Simulation summary

With rev-vdW-DF2, we obtain for Ti2Si3C5 (R3m, rhombohedral) a N(E) within ~0.2 eV of EF of 0.335 states/eV per atom. Calculations on ordered Mg0.5Zn0.5O (P3m1, trigonal) (ε_biax = +0.5% in the (0001) plane) with rigid-ion Morse (force field) yield a volume per atom of 11.9 Å3/atom. With DFT-PBEsol, we obtain for a 2D sheet of CaH2O2 an electron affinity of 1.12 eV. Calculations on lithium hexafluoroarsenate (R-3, rhombohedral) with GW (G0W0@PBE) yield a calculated band gap of 9.97 eV. With DFT-PBE, we obtain for ordered InSb0.5As0.5 (P-4m2, tetragonal) (ε_biax = +1% in the (001) plane) a volume per atom of 33.3 Å3/atom. With DFT-r2SCAN, we obtain for KLaHf2O6 (Pmm2, orthorhombic) a lattice constant a of 4.091 Å, a unit-cell edge length b of 8.268 Å, a c of 4.108 Å, a mass density of 7.540 g/cm^3 and a mean nearest-neighbour (NN) spacing of 2.187 Å. Calculations on Co (Fm-3m) with DFT (LDA) yield an elastic constant C12 of 218.6 GPa, an elastic constant C44 of 180.8 GPa, a highest spin magnetic moment among all atomic sites of 1.546 μB, a Poisson's ratio (Voigt–Reuss–Hill average) of 0.295, a polycrystalline longitudinal sound velocity of 6.735 km/s and a polycrystalline shear wave velocity of 3.631 km/s. When Co (Fm-3m) is measured, the C12 is 160 GPa (298 K), the C44 is 92 GPa (298 K) and the Poisson's ratio is 0.337 (β (fcc), 298 K). When Co (P63/mmc) is measured, the longitudinal speed of sound is 5.827 km/s (298 K) and the transverse speed of sound is 3.04 km/s. When Co (cubic close-packed (fcc), nanocrystalline, Fm-3m) is measured, the ordered moment is 1.8 μB (film, 21.6 nm, for Co, 300 K, SQUID magnetometry). Calculations on Ta3Nb4Ru7 (P4mm, tetragonal) (ε_biax = +2.25% in the (001) plane) with DFT-PBE yield a volume per atom of 16.3 Å3/atom.